Calculated properties

Crystal & Symmetry & System & Theory & Remark & Result & observed \\
\hline
Nb$_{2}$PdSi$_{2}$ & P4/mbm, no. 127 & - & PET-MAD-S 1.6 (machine-learned potential) & - & polycrystalline shear modulus in the Voigt-Reuss-Hill approximation 87.57 GPa; isotropic Young's modulus in the Voigt–Reuss–Hill (VRH) scheme 229.2 GPa; elastic tensor component C$_{11}$ 284.5 GPa; elastic tensor component C$_{12}$ 161.2 GPa; elastic tensor component C$_{13}$ 158.8 GPa; elastic tensor component C$_{33}$ 268.3 GPa & - \\
La$_{5}$AgS$_{8}$ & I-4, no. 82 & neutral point defect $\mathrm{Ag_{La}}$ (site 2 of 2), simulation box of 28 atoms & RS-DDH & - & calculated maximum bandgap in the neighbourhood of the Fermi energy 1.574 eV & - \\
Y$_{3}$ZnGa$_{3}$Ge$_{2}$ & P-62m, no. 189 & - & HISS & - & calculated band gap 0.00 eV & - \\
In7GaAs7Sb & Cm & neutral In vacancy (site 4 of 5), 32-atom cell, from the pure elements & PET-MAD-S 1.6 (machine-learned potential) & - & formation energy 3.52 eV & - \\
TaCo$_{4}$Ag & F-43m, no. 216 & point defect $\mathrm{Cu_{Ag}}$, 1 out of 4 & PBEsol+DMFT & - & largest long-lived d-shell local moment in the paramagnetic state 0.445 μ_B; highest instantaneous on-site magnetic moment of the d electrons 1.494 μ_B & - \\
chalcopyrite CuInS$_{2}$ & I-42d, no. 122 & point defect $\mathrm{Sb_{Cu}}$, 1 out of 8 & r²SCAN & - & average bond length at the dopant site (4 nearest neighbors) 2.739 Å; change in cell volume per atom 3.390 % & - \\
Ba3Rh3Cu2IrSn6 & F222 & - & r²SCAN & - & mean separation ⟨d⟩ between copper and its 4 closest neighbors 2.603 Å & - \\
NbRhCo$_{4}$ & F-43m, no. 216 & neutral point defect $\mathrm{Nb_{Co}}$, simulation box of 24 atoms & vdW-DF2 & - & near-Fermi-level density of states (DOS, window half-width ≈ 0.4 eV) 1.389 states/eV per atom; spin polarisation of the electronic states near the Fermi level -42.18 %; total spin moment per cell 15.81 μ_B; maximum site-projected spin moment 1.257 μ_B & - \\
perovskite CaMoO$_{3}$ & - & point defect $\mathrm{Sb_{Mo}}$, 1 out of 8 & r²SCAN & - & lattice parameter a 5.610 Å; b-axis length 7.769 Å; c lattice constant 5.426 Å; average bond length at the dopant site (6 nearest neighbors) 2.016 Å; change in cell volume per atom 0.766 % & - \\
wurtzite ZnTe & P6$_{3}$mc, no. 186 & point defect $\mathrm{Ge_{Te}}$, 1 out of 18 & TASK & - & calculated maximum bandgap in the neighbourhood of the Fermi energy 2.303 eV; calculated gap between the highest occupied and lowest unoccupied levels 0.000 eV & ZnTe (P63mc): band gap 2.3 eV (nanostructure, micro-photoluminescence of single nanowires at room temperature) \\
YVO3 & Pnma & (001) surface, 7.8 Å film & r²SCAN & - & work function Φ 3.41 eV & - \\
Ti$_{2}$Co$_{4}$Al$_{3}$ & P-3m1, no. 164 & neutral point defect $\mathrm{Vac_{Co}}$ (14-fold site), simulation box of 36 atoms & r2SCAN+rVV10 & - & near-Fermi-level density of states (DOS, window half-width ≈ 0.4 eV) 0.445 states/eV per atom; spin polarisation of the electronic states near the Fermi level 25.61 %; total spin moment per cell 14.07 μ_B; maximum site-projected spin moment 1.346 μ_B & - \\
Mg$_{4}$Sc$_{6}$HfZr & I4/mmm, no. 139 & - & r²SCAN & - & v$_{t}$ (polycrystal) 3.096 km/s; Debye temperature Θ$_{D}$ from the average sound velocity 356.7 K & - \\
InGa5TeSe5 & - & neutral Se vacancy (site 1 of 5) in a sheet, 36-atom cell, from the pure elements & HSE06 & doubtful: it includes the strain energy of another functional's geometry & formation energy 2.82 eV & - \\
GaAl$_{2}$P$_{2}$Sb(010) slab & Cm, no. 8 & thickness t = 8.0 Å & PBEsol & - & EA 4.30 eV & - \\
CsTlO$_{2}$ & C2/m, no. 12 & - & GW (G0W0@HSE06) & - & calculated band gap 2.41 eV & - \\
Mg4YAg & Pmma & Ca substituting for Mg (next to 2 Ag, 8 Mg and 2 Y), 1 in 16 & LDA & - & near-Fermi-level density of states (DOS, window half-width ≈ 0.4 eV) 0.522 states/eV per atom & - \\
Ge$_{2}$Si(101) slab & I4$_{1}$/amd, no. 141 & H-terminated 7.7 Å slab & LDA & - & E$_{vac}$ − E$_{VBM}$ 4.63 eV & - \\
Mg4STe3 & Pmn21 & Sb substituting for S, 1 in 4 & LDA & doubtful: it includes the strain energy of another functional's geometry & substitutional energy 3.81 eV & - \\
Zn2Mo3O8 & P63mc & - & PBEsol & doubtful: this method may have relaxed the cell to another structure than the given one & near-Fermi-level density of states (DOS, window half-width ≈ 0.4 eV) 0.104 states/eV per atom & - \\
CaV$_{2}$O$_{5}$ & Pmmn, no. 59 & point defect $\mathrm{Sc_{V}}$, 1 out of 8 & r2SCAN+rVV10 & doubtful: it includes the strain energy of another functional's geometry & substitutional energy -1.55 eV & - \\
TaNb2WS8 & R3m & neutral Ta-on-Nb antisite (site 2 of 2), 36-atom cell, from the pure elements & r2SCAN+SOC & doubtful: it includes the strain energy of another functional's geometry & formation energy 0.01 eV & - \\
CsRbCa2Bi2 & P4mm & neutral Ca vacancy, 24-atom cell & LDA & doubtful: the moment doesn't fit the electron count, so bands are partly filled on this k-mesh & total spin moment per cell 1.514 μ_B; maximum site-projected spin moment 0.358 μ_B & - \\
hexagonal La$_{2}$O$_{3}$ & - & point defect $\mathrm{Si_{O}}$ (6-fold site), 5.56% Si doping & HSE06 & doubtful & calculated maximum bandgap in the neighbourhood of the Fermi energy 1.103 eV & undoped La2O3 (P-3m1): band gap 5.5 eV \\